First-principles data

Task: estimate the r2SCAN result for Ga27SbAs26 (F-43m).
Answer: volume 23.0 Å³/atom

Q: What does r2SCAN give for a (1 1 0)-oriented B2 ScAu surface?
A: The surface energy is 1.22 J/m2.

Q: What does r²SCAN+rVV10 give for La2SbSe (P4/mmm, no. 123)?
A: The volume is 31.6 Å³/atom.

In the lab, BPO4 (I-4) shows a volume of 10.38 Å³/atom (diffraction).
Task: estimate the r2SCAN result for cristobalite-type boron phosphate (I-4, no. 82).
Answer: volume 10.5 Å³/atom